Calculated properties

rutile hafnium(IV) oxide (P4₂/mnm, no. 136), (001) surface, 4.8 Å film
functional: HSE06@PBE
ionization potential: 5.98 eV

FePtNi2 (Pmmm), (110) surface, 4.2 Å film
functional: r2SCAN
calculated band gap Eg: 0.00 eV

AlOF (Pmmn), sheet, 1 layer
functional: PBE+D3(BJ)
ionization potential: 7.91 eV

Pb₂SnSeTe₂ (P3̄m1, no. 164), (101̄0) surface, 11.5 Å film
functional: PBEsol
surface energy: 0.44 J/m2

TiGePTe2 (R3m)
functional: PBE+D3(BJ)
stiffness matrix element C33: 58.30 GPa
stiffness matrix element C44: 19.34 GPa

LaCo2Ge (R-3m)
functional: PBE
remark: doubtful: it includes the strain energy of another functional's geometry
E_f: -0.34 eV/atom

ordered WS₁.₅Se₀.₅ (P3m1, no. 156), neutral H at an interstitial site (Hᵢ), 24-atom cell
functional: rev-vdW-DF2
maximum host-atom displacement: 0.085 Å

ordered Mg₀.₇₅Zn₀.₂₅O (P4/mmm, no. 123), (110) surface, 4.2 Å film
functional: r2SCAN+D4
ionization potential: 4.97 eV

antifluorite Mg2Sn (Fm-3m)
functional: PBE
remark: doubtful
density of electronic states g(E) within roughly 0.2 eV on either side of the Fermi level: 0.085 states/eV per atom

Zr2SnPtS8 (C2/m), sheet, 2 layers
functional: r2SCAN+D3(BJ)
calculated direct band gap: 1.432 eV

Sn₂Li₇ (Cmmm, no. 65), neutral Sn vacancy (VSn) (next to 14 Li), 36-atom cell
functional: LAK
density of electronic states g(E) within roughly 0.4 eV on either side of the Fermi level: 0.196 states/eV per atom

Mg2GeSiO6 (R3), neutral Ge-on-Si antisite, 40-atom cell
functional: PBEsol
average displacement of first-nearest-neighbor atoms away from the defect site: 0.084 Å
maximum host-atom displacement: 0.100 Å

hcp hafnium metal (P6₃/mmc, no. 194), (101̄0) surface, 5.5 Å film
functional: PBE
vacuum work function: 3.99 eV
experimental value: Hf (hcp, P63/mmc): work function = 3.9 eV (photoemission)

zinc-blende BP (F-43m), (110) surface, 9.6 Å film
functional: SCAN
calculated band gap Eg: 0.79 eV
experimental value: bulk BP (F-43m): band gap = 2.0 eV (300 K)

wurtzite aluminium arsenide
functional: PBE
modulus of rigidity (Hill average): 38.43 GPa
VRH-averaged elastic modulus E: 96.87 GPa
stiffness matrix element C11: 123.8 GPa
stiffness matrix element C12: 45.29 GPa
stiffness matrix element C13: 31.89 GPa
stiffness matrix element C33: 140.9 GPa
experimental value: AlAs (F-43m): shear modulus = 42.4 GPa, Young's modulus = 116 GPa

TlMo₃Te₃ (P6₃/m, no. 176), neutral C at an interstitial site (Cᵢ), 28-atom cell
functional: LDA
largest local magnetic moment (spin contribution): 0.000 μ_B